Q: What does PET-OMat-S+D3(BJ) (machine-learned potential) give for CsTlInNbTe4 (space group I222)?
A: The volume is 37.4 Å3/atom.

Q: What does r²SCAN give for Co3NiFe4 (space group Im-3m)?
A: The volume is 11.4 Å3/atom.

Q: What does r²SCAN give for Au4AgIn (space group C2/m) (+0.8% uniaxial deformation along [001])?
A: The volume is 18.1 Å3/atom.

Q: What does AM05 give for TiCuAl2 (space group P4mm)?
A: The volume is 14.5 Å3/atom.

Q: What does r²SCAN give for HfAg2 (space group P4/nmm)?
A: The volume is 18.9 Å3/atom.

Q: What does HSE12s give for Sr2BeAs2 (space group Cmc2_1)?
A: The volume is 26.6 Å3/atom.

Task: estimate the GGA-PBEsol result for CsRbAg2S2 (space group P4mm).
Answer: volume 25.7 Å3/atom

Task: estimate the rev-vdW-DF2 result for NaBaAgSnTe4 (space group I-4).
Answer: volume 35.7 Å3/atom

Task: estimate the r²SCAN result for yavapaiite-type BaHfP2O8.
Answer: volume 14.9 Å3/atom

Q: What does r²SCAN give for La2O2Te (space group I4/mmm)?
A: The volume is 22.4 Å3/atom.
In the lab, it shows a volume of 22.26 Å³/atom (diffraction).

Task: estimate the r2SCAN+rVV10+SOC result for SrCd4Se2S3 (space group Immm).
Answer: volume 22.4 Å3/atom

Task: estimate the optB88-vdW result for PtRh (space group R-3m).
Answer: volume 14.9 Å3/atom